When PtAs (P-3m1) is calculated with SCAN, the DOS within ~0.2 eV of EF is 0.345 states/eV per atom and the mean Fermi speed is 9.422 10⁵ m/s. We ran DFT-r2SCAN on MgScSe2 (R-3m) and found that its ρλ figure of merit for basal-plane transport is 14.58 10⁻¹⁶ Ω m² and its c-axis resistivity scaling figure of merit (ρ0λ) is 28.81 10⁻¹⁶ Ω m². We ran DFT (LDA) on Ba3Y4O9 (R-3) (remark: doubtful: it includes the strain energy of another functional's geometry) and found that its formation energy per atom is -3.53 eV/atom. When AgAuIn4 (P4/mmm) is calculated with DFT-HSE06, the calculated E_gap is 0.00 eV. We ran rVV10 on Pb4AtI7 (Cm) and found that its Voigt–Reuss–Hill shear modulus is 7.11 GPa, its Hill-averaged Young's modulus is 18.67 GPa, its highest zone-center phonon frequency of the computed cell is 120.0 cm^-1, its energy of mixing ΔE_mix (reference states: PbAt2 and PbI2, both in space group P63mc) is 0.306 meV atom⁻¹, its Poisson's ratio (Voigt–Reuss–Hill average) is 0.314 and its mh* (harmonic average over directions) is 0.604 m₀. When rutile-type zirconia (6 GPa) is calculated with SCAN, the mean atomic volume is 12.5 Å³ per atom. As measured, ZrO2 (P21/c) at ambient pressure has a volume of 11.72 Å³/atom (diffraction). When ordered In0.5Ga0.5S (I4/mcm) is calculated with HISS (remark: doubtful), the calculated E_gap is 0.33 eV. When RbTaSICl3 (P1) is calculated with DD-RSH-CAM, the calculated E_gap is 4.00 eV. We ran BEEF-vdW on Zn4SSe2Te (I-42m) (-3% uniaxial deformation along [001], cell otherwise fixed) and found that its total energy per atom referenced to zero strain is 5.877 meV atom⁻¹ and its uniaxial stress (tension positive) is -2.300 GPa. When Rb2AuCl (R-3m) is calculated with revM11, the calculated E_gap is 7.00 eV. When VNi (P2_1/m) (+1.6% [010] uniaxial strain) is calculated with OFR2, the DOS within ~0.2 eV of EF is 1.222 states/eV per atom, the mean Fermi speed is 2.486 10⁵ m/s, the total energy per atom referenced to zero strain is 2.701 meV atom⁻¹ and the uniaxial stress (tension positive) is 4.986 GPa. We ran DFT-HSE06 on Mg2CdZn3O6 (P3m1) and found that its calculated E_gap is 3.05 eV. We ran PET-OMat-S (machine-learned potential) on Mg3Au4Al (P4/mmm) and found that its minimum optical phonon frequency ω_min at the Γ point (imaginary modes negative) is 37.85 cm^-1. When ordered Hf1.5Ti0.5Pd (P4mm) ((001) in-plane biaxial strain of -2.4%) is calculated with MACE-MPA-0 (machine-learned potential), the mean atomic volume is 18.4 Å³ per atom. We ran DFT-r2SCAN on PdRuF6 (R-3) ((0001) in-plane biaxial strain of -0.5%) and found that its minimum optical phonon frequency ω_min at the Γ point (imaginary modes negative) is -849.6 cm^-1. When Ti3Mn2Pd (P4/mmm) is calculated with DFT-PBEsol, the c33 is 315.6 GPa, the c44 is 35.34 GPa, the Poisson's ratio (Voigt–Reuss–Hill average) is 0.353, the longitudinal sound velocity vl (polycrystalline) is 6.088 km/s, the polycrystalline shear wave velocity is 2.901 km/s and the Debye characteristic temperature from elastic data is 408.1 K.